Calculated properties

compound, space group, method, volume [Å³ per atom], experiment
BaBeSi2O6, "P21, monoclinic", DFT-r2SCAN, 12, -
Zn7N4I2, "F-43m, cubic", DFT-PBE, 18, -
Sr2MnAlO5, "Pmc21, orthorhombic", DFT-r2SCAN, 13, -
PbSbO2Br, "Cmcm, orthorhombic", r2SCANh, 20, -
KNi3TeO8, "R-3, rhombohedral", r2SCAN+U, 15, -
Ca2Ti5O12, "C2/m, monoclinic", DFT-r2SCAN, 13, -
Al3BC3, "P63/mmc, hexagonal", DFT-r2SCAN, 11, -
Sn2SiO4, "C2/c, monoclinic", r2SCAN+U, 19, -
KAgFe2Te4, P2, DFT-r2SCAN, 33, -
alpha-aluminum arsenate, -, DFT-r2SCAN, 14, volume 13.68 Å³/atom (diffraction)
Bi2SiO4Cl2, "C2/c, monoclinic", r2SCAN+rVV10, 17, -
La2FeGa6, "Fm-3m, cubic", DFT-r2SCAN, 20, -